Simulation summary

With LDA, we obtain for WMo3S8 [Imm2] (-1.5% uniaxial strain along [100]) a theoretical smallest direct gap of 1.472 eV.
With PBE0@PBE, we obtain for MgSn2O5 [Cmcm] (+2% uniaxial strain along [010]) a theoretical smallest direct gap of 4.302 eV.
Calculations on Ca4HfN4 [No. 2] (+2% (100) biaxial strain) with r2SCAN yield a theoretical smallest direct gap of 1.690 eV.
With PBEsol, we obtain for 2H-silicon carbide a theoretical smallest direct gap of 3.848 eV. Experimentally, SiC (cubic, F-43m) has a smallest direct gap of 6.0 eV (300 K).
With HSE06+D3(BJ), we obtain for CuP2 [P21/c] (+0.8% uniaxial strain along [010]) a theoretical smallest direct gap of 1.523 eV.
With GW (G0W0 from LDA), we obtain for K3Cl2I [No. 187] (P = 8 GPa) a theoretical smallest direct gap of 5.415 eV.
Calculations on titanium dioxide-B (ε = +1.5% along [010], all other strain components zero) with PBEsol yield a theoretical smallest direct gap of 2.892 eV. Experiment gives unstrained TiO2 (anatase, I41/amd) a smallest direct gap of 3.98 eV (experiment quoted from earlier work).
With GW (G0W0 from PBE), we obtain for GeSi3 [Pmn21] a theoretical smallest direct gap of 1.079 eV.
Calculations on ordered Sn0.5Si0.5C [No. 156] with GW (G0W0 from PBEsol) yield a theoretical smallest direct gap of 3.114 eV.
With HSE03, we obtain for scandium nitride (ScN) [No. 186] (with the lattice vectors of GaN) a theoretical smallest direct gap of 4.126 eV. As measured, unstrained ScN (rock-salt, Fm-3m) has a smallest direct gap of 2.1 eV.
With HSE06@PBE, we obtain for ZrO2 [P42/nmc] (+2.25% shear strain between [110] and [001]) a theoretical smallest direct gap of 6.210 eV. In the lab, ZrO2 (tetragonal, P42/nmc) shows a smallest direct gap of 5.87 eV (film, nanostructure, 5 nm layers in Al2O3 nanolaminate, Al2O3 absorption subtracted, optical transmission and reflection).
Calculations on TaNbV2O10 [No. 6] (+1% biaxial strain in (100), no Poisson relaxation) with PBE yield a theoretical smallest direct gap of 1.726 eV.